crystal; symmetry; case; functional; remark; result; measured
bandylite (H₄CuBO₄Cl); -; -; HSE06; doubtful; calculated widest gap in the density of states around E_F 3.564 eV; -
HfZr₂S₆; No. 164; neutral sulfur vacancy defect (next to 3 S and 4 Zr), 36-atom simulation cell; r²SCAN; -; "calculated widest gap in the density of states around E_F 0.989 eV; calculated occupied-unoccupied gap 0.000 eV"; -
post-perovskite MgGeO3; Cmcm; -; M05; -; "calculated widest gap in the density of states around E_F 5.848 eV; calculated occupied-unoccupied gap 5.848 eV"; MgGeO3 (Pbca): optical gap 5.68 eV (polycrystal, 295 K, diffuse reflectance)
As₂SSe₂; No. 2; neutral sulfur-on-arsenic antisite (next to 3 Se), 50-atom simulation cell; HSE06+D3(BJ); -; "calculated widest gap in the density of states around E_F 0.900 eV; calculated occupied-unoccupied gap 0.000 eV"; "undoped As2SSe2 (amorphous): optical gap 1.62 eV (298 K, glass; edge at 15% transmission, 0.178 cm thick (absorption about 8 cm-1), optical transmission)"
Li₂SnGeS₄; No. 8; antimony dopant on a germanium site, site fraction 1/4; HSE06; doubtful; calculated widest gap in the density of states around E_F 0.856 eV; -
KNaIn₂I₄; No. 10; neutral argon interstitial, 32-atom simulation cell; B3PW91; -; "calculated widest gap in the density of states around E_F 3.280 eV; calculated occupied-unoccupied gap 3.280 eV"; -
In2Ga2Se3Te; P1; -; HSE06+D3(BJ); -; "calculated widest gap in the density of states around E_F 1.241 eV; calculated occupied-unoccupied gap 1.241 eV"; -
CuBC₄N₄; No. 215; -; HISS; -; "calculated widest gap in the density of states around E_F 5.564 eV; calculated occupied-unoccupied gap 5.564 eV"; -
SnGe₄SiN₈; No. 82; -; HSE06; -; "calculated widest gap in the density of states around E_F 3.225 eV; calculated occupied-unoccupied gap 3.225 eV"; -
Ge₇Si₉; No. 8; -; HSE06; -; "calculated widest gap in the density of states around E_F 1.025 eV; calculated occupied-unoccupied gap 1.025 eV"; -
InGa5TeSe5; -; neutral Se vacancy (site 1 of 5) in a sheet, 36-atom cell; GGA-PBEsol; -; "calculated widest gap in the density of states around E_F 0.760 eV; calculated occupied-unoccupied gap 0.760 eV"; -
Ga₄Al₃P₃As₄; No. 8; -; HSE06; -; "calculated widest gap in the density of states around E_F 2.080 eV; calculated occupied-unoccupied gap 2.080 eV"; -
KNaNb₂O₆; No. 6; -; r2SCAN+rVV10; -; "calculated widest gap in the density of states around E_F 2.386 eV; calculated occupied-unoccupied gap 2.386 eV"; -
BeLa₃CrS₇; No. 173; neutral sulfur vacancy defect (site 1 of 3), 24-atom simulation cell; HSE06; "not the ground state; doubtful"; calculated widest gap in the density of states around E_F 1.575 eV; -
monoclinic ZrO2; P21/c; Sb substituting for Zr, 1 in 16; HSEsol; -; "calculated widest gap in the density of states around E_F 2.510 eV; calculated occupied-unoccupied gap 1.140 eV; net spin magnetization integrated over the cell 1 Bohr magnetons; largest single-site spin moment (m_max) 0.199 Bohr magnetons"; undoped ZrO2 (P21/c): band gap 5.5 eV
Cd2Zn6S5Te3; P3m1; neutral S-on-Te antisite (site 1 of 3), 48-atom cell; HSE12s; -; "calculated widest gap in the density of states around E_F 0.578 eV; calculated occupied-unoccupied gap 0.578 eV"; -
Sc3AlO6; R-3; -; HSE06; -; "calculated widest gap in the density of states around E_F 6.310 eV; calculated occupied-unoccupied gap 6.310 eV"; -
Tl₂TiFCl₄; No. 123; sulfur dopant on a chlorine site, site fraction 1/16; HSE06; -; "calculated widest gap in the density of states around E_F 2.162 eV; calculated occupied-unoccupied gap 2.162 eV; net spin magnetization integrated over the cell 3 Bohr magnetons; largest single-site spin moment (m_max) 0.757 Bohr magnetons"; -
Mg2Pb2S3Se; Pm; Sb substituting for S (site 3 of 3), 1 in 12; r2SCAN+rVV10; -; "calculated widest gap in the density of states around E_F 0.818 eV; calculated occupied-unoccupied gap 0.000 eV"; -
grossite CaAl₄O₇; -; nickel dopant on an aluminum site (site 2 of 2), site fraction 1/16; GGA-PBEsol; doubtful; calculated widest gap in the density of states around E_F 2.111 eV; -
Sn₂OFBr; No. 12; -; HISS; -; "calculated widest gap in the density of states around E_F 2.758 eV; calculated occupied-unoccupied gap 2.758 eV"; -
LiTaCoAl; No. 216; -; HSE06; -; "calculated widest gap in the density of states around E_F 1.450 eV; calculated occupied-unoccupied gap 1.450 eV"; -
Hg₂OCl; No. 2; cadmium dopant on a mercury site (2-fold site), site fraction 1/16; HSE06; -; "calculated widest gap in the density of states around E_F 2.728 eV; calculated occupied-unoccupied gap 2.728 eV"; -
Ga5Al2PAs6; I-4m2; -; B1WC; -; "calculated widest gap in the density of states around E_F 1.642 eV; calculated occupied-unoccupied gap 1.642 eV"; -
SiS₂; No. 14; gallium dopant on a silicon site, site fraction 1/12; HISS; -; "calculated widest gap in the density of states around E_F 3.774 eV; calculated occupied-unoccupied gap 0.483 eV; net spin magnetization integrated over the cell 1 Bohr magnetons; largest single-site spin moment (m_max) 0.476 Bohr magnetons"; -
wurtz-stannite Cu₂HgSiS₄; -; niobium dopant on a silicon site, site fraction 1/4; LC-ωPBE; doubtful; "calculated widest gap in the density of states around E_F 6.210 eV; calculated occupied-unoccupied gap 6.210 eV"; -
rhombohedral LaAlO3; R-3c; Pb substituting for La, 1 in 8; PBE0; -; "calculated widest gap in the density of states around E_F 4.498 eV; calculated occupied-unoccupied gap 1.517 eV; net spin magnetization integrated over the cell 1 Bohr magnetons; largest single-site spin moment (m_max) 0.207 Bohr magnetons"; undoped LaAlO3 (rhombohedral perovskite, R-3c): band gap 5.5 eV (single crystal, 300 K, VUV optical absorption)
ScInS₂; No. 194; -; HSE06; -; "calculated widest gap in the density of states around E_F 0.931 eV; calculated occupied-unoccupied gap 0.931 eV"; -
RaSrCdSb2; Cmc21; As substituting for Sb (8-fold site), 1 in 12; GGA-PBEsol; -; "calculated widest gap in the density of states around E_F 0.437 eV; calculated occupied-unoccupied gap 0.437 eV"; -
ZnGa2O4; Imma; neutral Zn vacancy, 28-atom cell; DD-RSH-CAM; -; "calculated widest gap in the density of states around E_F 1.743 eV; calculated occupied-unoccupied gap 1.119 eV; net spin magnetization integrated over the cell 2 Bohr magnetons; largest single-site spin moment (m_max) 0.490 Bohr magnetons"; -
Mg2Cd5S5Se2; Cm; neutral Cd vacancy (site 5 of 5), 28-atom cell; OFR2; -; "calculated widest gap in the density of states around E_F 1.600 eV; calculated occupied-unoccupied gap 0.000 eV"; -
BeO; Pm-3n; -; PBE0; -; "calculated widest gap in the density of states around E_F 7.815 eV; calculated occupied-unoccupied gap 7.815 eV"; BeO (wurtzite, P63mc): band gap 10.6 eV